Simulation summary

formula; symmetry; case; method; remark; result; expt.
InScPt2Ga2; #164; P = 5 GPa; MACE-MPA-0 (machine-learned potential); -; volume 17 Å³/atom; -
AlN (aluminium nitride); #216; -; LAK; -; volume 11 Å³/atom; AlN (P63mc): volume 10.43 Å³/atom (diffraction)
Mg2Al2Se5; P-3m1; -; r²SCAN+D3(BJ); -; mean electron mass 0.21 m_e; -
P (elemental phosphorus); #166; -; HSE06+D3; -; mean electron mass 0.51 m_e; P (black phosphorus, Cmce): electron mass 0.38 m_e (single crystal, cyclotron mass, field perpendicular to ab plane, 10.4 meV, cyclotron resonance)
CsBaP; F-43m; -; SCAN+rVV10; -; "onset of strong absorption (10 per μm) 1.690 eV; reflectance at 589 nm 30.83 %; refractive index at 589 nm 3.122; extinction coefficient at 589 nm 1.032; refractive index at 193 nm 1.062; extinction coefficient at 193 nm 1.587"; -
wurtzite ZnTe; P63mc; -1% uniaxial strain along [11-20]; rMGGAC; -; mean electron mass 0.24 m_e; unstrained ZnTe (F-43m): electron mass 0.13 m_e
Sc2O3 (scandium(III) oxide); #61; +2.4% isotropic strain within the (100) plane; r2SCAN; doubtful: the result may have an error that comes from the set-up or the analysis; mean electron mass 2.67 m_e; -
CaMn2O8; #164; -; rVV10; -; volume 14 Å³/atom; -
NaAuTe2; C2/m; +2% biaxial strain in the (001) plane, other dimensions held; r²SCAN+rVV10; -; "density of states within about 0.2 eV of the Fermi level 0.167 states/eV per atom; mean Fermi velocity 8.353 10⁵ m/s"; -
BaCaMn4As4; #6; +2% isotropic strain within the (001) plane; BEEF-vdW; -; net moment 0.0 μB/atom; -
Rb2InBiCl6; #146; -; MACE-MPA-0 (machine-learned potential); -; "shear modulus (Hill average) 5.49 GPa; Young's modulus (Hill average) 14.73 GPa; elastic constant C11 26.22 GPa; elastic constant C12 15.11 GPa; elastic constant C13 12.56 GPa; elastic constant C33 15.09 GPa"; -
CBr3F3Ge; #12; P = 4 GPa; r²SCAN+D3(BJ); doubtful; hole mass (harmonic mean over directions) 2.171 m_e; -
Sn2TiS2Se4; #164; -; r²SCAN+rVV10; -; mean electron mass 0.55 m_e; -
K2NiF4-type Ca2GeO4; I4/mmm; -; TASK; -; "onset of strong absorption (10 per μm) 6.404 eV; reflectance at 589 nm 8.058 %; refractive index at 589 nm 1.793; extinction coefficient at 589 nm 0.000; refractive index at 193 nm 2.142; extinction coefficient at 193 nm 0.154"; -
CoCu2Al4; #12; +1% isotropic strain within the (001) plane; PBEsol; -; volume 13 Å³/atom; -
MnAuCoGe; F-43m; on the lattice of MnRhCoGe; MACE-MPA-0 (machine-learned potential); -; "elastic constant C11 192.0 GPa; elastic constant C12 252.7 GPa; elastic constant C44 70.44 GPa"; -